Computed values

* C14H14N4O4 [P-1]: r²SCAN+D3(BJ) cell volume per atom 9.1 Å³/atom; vs observed: volume 9.93 Å³/atom (298 K, diffraction)
* Sn$_3$As$_4$ [P-43m], 2 GPa: PBEsol cell volume per atom 25.9 Å³/atom
* Cd2SnS2Te [P3m1]: PBEsol cell volume per atom 23.1 Å³/atom
* ScInSe$_2$ [R-3m]: HSE06 cell volume per atom 25.6 Å³/atom
* AlAgF$_6$ [R-3]: PBEsol cell volume per atom 11.9 Å³/atom
* CrN (chromium(III) nitride) [P6$_3$/mmc]: MACE-MPA-0 (machine-learned potential) cell volume per atom 8.1 Å³/atom; vs observed: CrN (Fm-3m): volume 8.92 Å³/atom (diffraction)
* HfWZr2Si4 [Pmm2]: r2SCAN cell volume per atom 17.3 Å³/atom
* Y$_2$CoPt [P4/mmm]: LDA cell volume per atom 18.6 Å³/atom
* Zr3GaC [Cmcm]: r2SCAN cell volume per atom 17.8 Å³/atom
* CIn$_4$Cl$_6$O [R3m]: rVV10 cell volume per atom 30.2 Å³/atom
* WTeO$_6$ [Cmmm]: r2SCAN cell volume per atom 14.6 Å³/atom
* HfCr2C2 [R-3m]: PBEsol cell volume per atom 10.7 Å³/atom
* Sr$_2$HgAsSb [Cmc2$_1$], +1% (001) biaxial strain: PBEsol cell volume per atom 30.6 Å³/atom
* HfV2C2 [C2/m], Immm order: r2SCAN cell volume per atom 12.0 Å³/atom
* ReB$_2$ (rhenium diboride) [P6$_3$/mmc]: MS-PBEl cell volume per atom 8.9 Å³/atom
* Cs$_2$TlCl$_5$ [I4mm], under uniaxial strain of -0.75% in the [110] direction: PET-OMat-S (machine-learned potential) cell volume per atom 39.6 Å³/atom; vs observed: unstrained Cs2TlCl5 (Pnma): volume 32.49 Å³/atom (diffraction)
* Sc$_2$Se$_3$ (scandium sesquiselenide) [Fddd], under uniaxial strain of +3% in the [001] direction: BEEF-vdW cell volume per atom 25.3 Å³/atom
* Cs$_2$PbTe$_2$ [Ibam], +2.4% (001) biaxial strain: PBEsol cell volume per atom 50.7 Å³/atom
* ordered Cd$_{0.625}$Hg$_{0.375}$S [P3m1], P3m1 atomic arrangement with 12% mixed pairs: BEEF-vdW cell volume per atom 27.1 Å³/atom
* Pt$_3$AgCd$_2$ [P4/mmm]: PBEsol cell volume per atom 16.4 Å³/atom
* Ti$_5$Ta$_4$Co [P4/mmm]: PBEsol cell volume per atom 16.1 Å³/atom
* Ti6RuCu [I4/mmm]: PET-MAD-S 1.6 (machine-learned potential) cell volume per atom 15.8 Å³/atom
* MoRh$_2$ [I4/mmm]: PBEsol cell volume per atom 14.1 Å³/atom
* BaAu [Pnma], under uniaxial strain of +1.5% in the [010] direction: PET-MAD-S 1.6 (machine-learned potential) cell volume per atom 33.3 Å³/atom; vs observed: unstrained BaAu (Pnma): volume 32.83 Å³/atom (diffraction)